DFT results

Task: estimate the WC result for CoNiAs [P4/nmm] (remark: doubtful: the average over energy may be far from the value at the Fermi level itself, and can even change the other way).
Answer: density of states within about 0.4 eV of the Fermi level 0.609 states/eV per atom

In experiments on LaGaO3 (Pnma), the band gap is 4.4 eV (orthorhombic perovskite).
Q: What does HISS give for orthorhombic lanthanum gallium oxide?
A: The calculated smallest direct gap is 6.503 eV.

Q: What does vdW-DF-cx give for intermetallic Nb4Li3 [P6/mmm, #191] (remark: doubtful)?
A: The density of states within about 0.2 eV of the Fermi level is 1.072 states/eV per atom.

Task: estimate the PBEsol result for intermetallic MgPt2In [P4/mmm, #123].
Answer: formation energy -0.63 eV/atom

Task: estimate the r²SCAN+SOC result for La4Sc [R-3m] (at 0.5 GPa).
Answer: density of states within about 0.2 eV of the Fermi level 1.487 states/eV per atom

Q: What does HSE06 give for rock salt gallium monotelluride (+2.25% biaxial strain in the (001) plane, other dimensions held)?
A: The density of states within about 0.2 eV of the Fermi level is 0.419 states/eV per atom, the mean Fermi velocity is 10.67 10⁵ m/s, the energy relative to the unstrained cell is 7.080 meV/atom and the mean in-plane stress, positive in tension is 1.863 GPa.

When YS (Fm-3m) is measured, the volume is 20.65 Å³/atom (diffraction).
Q: What does PET-OMAD-S (machine-learned potential) give for rock-salt YS [Fm-3m]?
A: The volume is 20.3 Å³/atom.

Task: estimate the MACE-MPA-0 (machine-learned potential) result for Hf3V3C5N [P4/mmm].
Answer: formation energy -0.71 eV/atom

Q: What does PBEsol give for the cadmium mercury selenide Cd2HgSe3 [Cc, #9] (-0.75% biaxial strain in the (001) plane)?
A: The volume is 28.1 Å³/atom.

Task: estimate the PBEsol result for the silver iridium sulfide AgIrS2 [R3m, #160].
Answer: volume 17.0 Å³/atom

Task: estimate the mTASK result for Ca3In3S3ICl2 [Cm, #8] (remark: doubtful).
Answer: mean electron effective mass 1.02 m_e

Q: What does WC give for HgBr3 [C2] (remark: doubtful: it relaxed to a cell whose proportions differ from the given one's by over 8%)?
A: The volume is 34.3 Å³/atom.

Q: What does r²SCAN give for the rubidium lead iridium hydride RbPbIrH6 [F-43m, #216]?
A: The calculated smallest direct gap is 2.547 eV.

Q: What does PET-OMAD-S (machine-learned potential) give for Cd4SnSe2Te3 [R3m, #160]?
A: The bulk modulus is 55 GPa.

Q: What does HSE06 give for Pt3In2S2 [R-3m] (on the lattice of Rh3In2S2)?
A: The density of states within about 0.2 eV of the Fermi level is 0.346 states/eV per atom.

Task: estimate the PBEsol+U result for intermetallic ScZn2 [Imma, #74] (on the lattice of TmZn2).
Answer: density of states within about 0.4 eV of the Fermi level 0.755 states/eV per atom

Task: estimate the OFR2 result for intermetallic Au3Cu2 [C2/m, #12].
Answer: volume 15.0 Å³/atom

Task: estimate the HSE06 result for cubic calcium metagermanate perovskite.
Answer: calculated band gap 2.81 eV

When Li3PO4 (Pnma) is measured, the optical gap is 8.37 eV (single crystal, 78 K, optical absorption edge at K = 100 cm-1).
Q: What does M08-SO give for lithium orthophosphate [I-42m, #121]?
A: The calculated band gap is 10.66 eV.

Task: estimate the r²SCAN result for K2ScInCl6 [R-3] (remark: doubtful).
Answer: mean electron effective mass 1.95 m_e

Q: What does r²SCAN give for Na3Ag3Sb2 [R-3m] (+2% uniaxial strain along [0001])?
A: The energy relative to the unstrained cell is 1.237 meV/atom and the uniaxial stress, positive in tension is 0.750 GPa.

Q: What does MACE-MPA-0 (machine-learned potential) give for the potassium sodium gold telluride KNaAu2Te2 [P-3m1, #164]?
A: The volume is 30.7 Å³/atom.

Q: What does MACE-MPA-0 (machine-learned potential) give for Ta6C5 [C2/m] (remark: without LO-TO splitting)?
A: The highest zone-center phonon frequency is 685 cm-1.

Q: What does PET-OMAD-S (machine-learned potential) give for intermetallic MgScPtAu [F-43m, #216]?
A: The volume is 17.1 Å³/atom.